Simulation summary

ScIn$_3$N$_4$ in Cm, no. 8; r²SCAN; bulk modulus 142 GPa
KSbTeO$_6$ in Imma, no. 74, neutral O vacancy defect; HSE06; change of the net moment by a vacancy 0.00 μB
CuGeAsS in R3m, no. 160, neutral Cu vacancy defect, Cu-rich; r²SCAN; formation energy 0.61 eV
wurtzite LiCl; DD-RSH-CAM; calculated band gap by DD-RSH-CAM 9.95 eV [observed: LiCl (phase not stated): band gap = 9.4 eV (minimum gap)]
La16FePd31B32C16 in I-42m; r²SCAN; formation energy -0.57 eV per atom
CaHfO$_3$ in R$\bar{3}$, no. 148; r²SCAN; net magnetic moment 0.00 μB per atom
Cs$_3$Bi$_2$Cl$_6$F$_3$(0001) surface in P$\bar{3}$m1, no. 164; r²SCAN; surface energy 0.10 J/m²
Sr$_4$GaSb(010) surface in Pmn2$_1$, no. 31; r2SCAN+rVV10; surface energy 0.60 J/m²
Ag2HgSiO4 in Pmn21; r²SCAN; formation energy -1.23 eV per atom
Mn$_4$Co$_8$Ga$_3$Si in Pm$\bar{3}$m, no. 221; r²SCAN; density 8.55 g/cm³; energy above competing phases -3 meV/atom; cohesive energy 4.29 eV/atom; states at Fermi level 0.47 per eV per atom
NbTe$_3$(101) surface in P2$_1$/m, no. 11; r2SCAN+rVV10; work function 4.53 eV
ScNbN$_2$ in P6$_3$/mmc, no. 194, neutral N vacancy defect; r2SCAN with the RPA's correction; energy of a vacancy of N with the RPA's correction 4.41 eV
ZnAlAsS in R3m; HSE06+D3; calculated least direct gap 2.34 eV; calculated band gap with spin-orbit coupling 2.24 eV; density 4.00 g/cm³; energy above competing phases 3 meV/atom
langasite-type Sr$_3$Ga$_3$TaSi$_2$O$_{14}$; HSE06; net magnetic moment 0.00 μB per atom
Sr2CuF6 in Cmce, (311) surface; r2SCAN+U+rVV10; surface energy 0.64 J/m²
In$_4$As$_3$P in Pmm2, no. 25, Cl at an interstitial site; a hydrogen-like model (on r2SCAN+rVV10's band mass) (remark: a hydrogen-like estimate); defect's donor level, below the conduction-band bottom 0.00 eV; defect's deepest level, from the nearer band edge 0.00 eV
BiScO$_4$ in I4$_1$md, no. 109; r2SCAN+rVV10; volume 12.9 Å³ per atom
Sc2CoCuSn2 in Pmc21; LDA; calculated band gap 0.00 eV
CsNa$_5$As$_2$ in Immm, no. 71; r2SCAN+rVV10; elongation of the equilibrium shape 1.04; flatness of the equilibrium shape 1.12; share of the equilibrium shape on its main form of face 28 %; mean surface energy of the equilibrium shape 0.37 J/m²; formation energy of a 5 nm particle -0.403 eV per atom; sphericity of the equilibrium shape 0.94
CuZn$_2$GaTe$_4$ in I$\bar{4}$2m, no. 121; HSE06 with spin-orbit coupling; band gap with spin-orbit coupling in HSE06 1.62 eV; split-off energy of the valence edge in HSE06 0.838 eV; spin splitting at the valence edge in HSE06 0.000 meV; linear coefficient of the valence edge's spin splitting in HSE06 0.10 eV Å; share of Rashba's pattern in the valence edge's spins in HSE06 0.00 %; share of the valence edge's spins on one axis in HSE06 51 %
Ag3InAl2Te6 in I-4; HSE06+D3; formation energy -0.36 eV per atom
CsCu2VSe4 in Ama2; r²SCAN; formation energy -0.86 eV per atom
cubic perovskite SrTiO$_3$(100) surface; r2SCAN+rVV10 (remark: from the mean of two faces 2.8 eV apart); semilocal ionisation energy 5.14 eV; semilocal electron affinity 2.87 eV [observed: SrTiO3 (cubic perovskite, Pm-3m): ionisation energy = 7.5 eV ((001) face, photoelectron spectroscopy); SrTiO3 (perovskite, Pm-3m): electron affinity = 4.1 eV (single crystal)]
Cu7PS6 in P213; HSE06; formation energy -0.34 eV per atom
Mn$_3$Ni$_7$Ge$_2$(116) surface in I4/mmm, no. 139; r²SCAN; adsorption energy of H by r2SCAN -0.39 eV; adsorption energy of Cl by r2SCAN -1.74 eV; adsorption energy of H less that of Cl by r2SCAN 1.36 eV
Fe$_2$CoSi in P4/nmm, no. 129; r²SCAN; density 7.58 g/cm³; energy above competing phases 2 meV/atom; cohesive energy 5.00 eV/atom; states at Fermi level 0.55 per eV per atom
CdZn$_{26}$O$_{27}$ in F$\bar{4}$3m, no. 216; HSE06; calculated band gap 2.29 eV
CdI2-type TiTe$_2$; vdW-DF3-opt2; density 6.38 g/cm³; energy above competing phases -28 meV/atom; states at Fermi level 0.51 per eV per atom [observed: density = 6.24 g/cm³]
Ni$_8$Sn in I4/mmm, no. 139; r²SCAN; volume 11.4 Å³ per atom
Ag$_8$Cd$_{16}$Al$_7$SbS$_{32}$ in I$\bar{4}$2m, no. 121; r2SCANh; calculated band gap with spin-orbit coupling 1.60 eV; density 4.40 g/cm³; energy above competing phases 21 meV/atom
LuV$_2$O$_6$ in P$\bar{1}$, no. 2; r2SCAN+U; density 5.89 g/cm³; energy above competing phases 65 meV/atom
HfNb$_3$C$_4$ in Pm$\bar{3}$m, no. 221, C interstitial; r²SCAN; binding energy of one added C atom -4.14 eV; volume that one added C atom takes up 9.5 Å³; change of the cell's net moment with one C atom added 0.00 μB